Calculated properties

- Ga2SiN3 (#12): DFT-r2SCAN enthalpy of formation -0.73 eV/atom
- Cr2VO5 (#2): DFT-r2SCAN enthalpy of formation -2.49 eV/atom
- WN (P63mc): DFT-r2SCAN enthalpy of formation -0.27 eV/atom; vs measured: WN (δ, WC-type, P-6m2): formation enthalpy -24.5 kJ/mol, or -0.127 eV/atom (298 K)
- Ca3Y2Sb4 (I4/mmm): DFT-r2SCAN enthalpy of formation -1.09 eV/atom
- NaZr2TiSe6 (#162): DFT-r2SCAN enthalpy of formation -1.51 eV/atom
- FeScGaAlN4 (P-3m1): DFT-r2SCAN enthalpy of formation -1.04 eV/atom
- Y4Rh7Ge6 (#229): revTPSS enthalpy of formation -1.01 eV/atom
- ZrMo2O5 (#1): DFT-r2SCAN enthalpy of formation -2.49 eV/atom
- Cr2SnSe5 (#5): r2SCAN+rVV10 enthalpy of formation -0.68 eV/atom
- iron dibromide (FeBr2) (#58): HSE06+D3 enthalpy of formation -1.01 eV/atom; vs measured: FeBr2 (P-3m1): formation enthalpy -245.7 kJ/mol (298.15 K, critical evaluation of calorimetric measurements)
- La2VTe5 (#11): r2SCAN+rVV10 enthalpy of formation -1.33 eV/atom
- ZnInSbPo (R3m): r2SCAN+rVV10 enthalpy of formation -0.18 eV/atom
- GeTa2Te4 (#14), no spin: r2SCAN+rVV10 enthalpy of formation -0.43 eV/atom
- Bi2IrO5 (#15): DFT-r2SCAN enthalpy of formation -1.13 eV/atom
- TaVO3F4 (Cc): DFT-r2SCAN enthalpy of formation -3.05 eV/atom
- YCu5S4 (#2): r2SCAN+rVV10 enthalpy of formation -0.73 eV/atom
- AgNiFeSnO5 (#31): r2SCAN+U enthalpy of formation -1.42 eV/atom
- Na4AlNH4 (#156): r2SCAN+rVV10 enthalpy of formation -0.47 eV/atom
- Y2Zr5O10N2 (#2): DFT-r2SCAN enthalpy of formation -3.43 eV/atom
- CsTe3I (P-1): DFT-r2SCAN enthalpy of formation -0.68 eV/atom
- Cu2NiN2F4 (P2/m): r2SCAN+rVV10 enthalpy of formation -1.31 eV/atom
- CuPtS2 (P-3m1), no spin: r2SCAN+rVV10 enthalpy of formation -0.10 eV/atom
- ScAlNb2Te6 (#2): r2SCAN+rVV10 enthalpy of formation -0.67 eV/atom
- VZnC (#1): DFT-r2SCAN enthalpy of formation -0.32 eV/atom
- Cr2Cu5Ga3 (#160): DFT-r2SCAN enthalpy of formation -0.01 eV/atom
- SrPtAs2O5 (#62): DFT-r2SCAN enthalpy of formation -1.75 eV/atom
- Zn2TiMoN4 (#164): DFT-r2SCAN enthalpy of formation -0.69 eV/atom
- LaZnSiSb (#59): r2SCAN+rVV10 enthalpy of formation -0.69 eV/atom
- Sr4O3 (#217): DFT-r2SCAN enthalpy of formation -2.44 eV/atom
- ScTi2Mn (#123): DFT-r2SCAN enthalpy of formation -0.05 eV/atom
- InTaF8 (Fmm2): r2SCAN+rVV10 enthalpy of formation -3.24 eV/atom
- CsClO4 (P4/nbm): DFT-r2SCAN enthalpy of formation -0.72 eV/atom; vs measured: CsClO4 (Pnma): formation enthalpy -443.1 kJ/mol (298 K)